DFT results

1. Mg2LaAg (F-43m): vdW-DF-C09 cell volume per atom 24 Å^3/atom
2. Cu2SnTe3 (Imm2), +0.8% biaxial strain in the (001) plane: PET-MAD-S 1.6 (machine-learned potential) cell volume per atom 29 Å^3/atom
3. tetragonal strontium gallium aluminum selenide (SrGaAlSe₄) (No. 125): HSE06 cell volume per atom 27 Å^3/atom
4. tetragonal Bi₂O₂Te (No. 139), (110) plane strained biaxially by -0.8%: PBEsol cell volume per atom 20 Å^3/atom
5. ScCoFeGe2 (I-4m2): r²SCAN cell volume per atom 15 Å^3/atom
6. tetragonal AgAuCuPSe₄ (No. 82): MACE-MPA-0 (machine-learned potential) cell volume per atom 24 Å^3/atom
7. Cu3Au-type Ni₃Sn: r²SCAN cell volume per atom 13 Å^3/atom; vs observed: volume 13.03 Å³/atom (diffraction)
8. zinc blende Si₀.₅Ge₀.₅ (No. 216), (110) plane strained biaxially by -1.2%: TPSSh cell volume per atom 21 Å^3/atom
9. WAuNi2 (I-4m2): LDA cell volume per atom 13 Å^3/atom
10. InBiCl6 (P312): SevenNet-0+D3(BJ) (machine-learned potential) cell volume per atom 29 Å^3/atom
11. NbW (Cmmm): PET-OMat-S (machine-learned potential) cell volume per atom 17 Å^3/atom
12. orthorhombic Ag₄Al intermetallic (No. 71), pressure: 5 GPa: AM05 cell volume per atom 16 Å^3/atom
13. tetragonal lanthanum platinum iridium germanide (LaPtIrGe₂) (No. 119): N12 cell volume per atom 18 Å^3/atom
14. trigonal Cs₃FI₂ (No. 164): HSE06 cell volume per atom 47 Å^3/atom
15. SrC2 (P42/mnm): vdW-DF-cx cell volume per atom 20 Å^3/atom; vs observed: SrC2 (I4/mmm): volume 19.09 Å³/atom (diffraction)
16. hexagonal Ta₄Rh₃ intermetallic (No. 191): TPSS cell volume per atom 16 Å^3/atom
17. cubic BPO₄ (No. 216): MS0 cell volume per atom 13 Å^3/atom; vs observed: BPO4 (P3121): volume 9.48 Å³/atom (diffraction)
18. orthorhombic NaYSeTe (No. 24), (001) plane strained biaxially by +0.8%: r²SCAN cell volume per atom 34 Å^3/atom
19. tetragonal Zr₄HfGa intermetallic (No. 123): r²SCAN cell volume per atom 22 Å^3/atom
20. MgTi2Ta (Cmmm): r²SCAN cell volume per atom 19 Å^3/atom
21. orthorhombic Al₂In intermetallic (No. 59): LDA cell volume per atom 19 Å^3/atom
22. monoclinic Sn₂HfGeP₄ (No. 8): PBEsol cell volume per atom 25 Å^3/atom
23. Ga2Al4N5As (Cm): HISS cell volume per atom 12 Å^3/atom
24. cubic MgZrRhAl intermetallic (No. 216): vdW-DF-cx cell volume per atom 16 Å^3/atom
25. tetragonal calcium copper gold nitride (Ca₂CuAuN) (No. 123): OFR2 cell volume per atom 18 Å^3/atom
26. tetragonal barium rhodium gallium arsenide (BaRh₂GaAs) (No. 107): HSE06 cell volume per atom 21 Å^3/atom
27. hexagonal Au₅Cu intermetallic (No. 189): r²SCAN cell volume per atom 17 Å^3/atom
28. CsRbSr2P2 (P4mm): LDA cell volume per atom 35 Å^3/atom
29. AlPt5P (P4/mmm): PET-OMat-S (machine-learned potential) cell volume per atom 15 Å^3/atom
30. Sc2MnNi2Sn (P-3m1): PBEsol cell volume per atom 16 Å^3/atom
31. Mg3ZrTi2N6 (C2/m): BLYP cell volume per atom 11 Å^3/atom
32. monoclinic Y₄O₄IBr₃ (No. 8): rVV10 cell volume per atom 22 Å^3/atom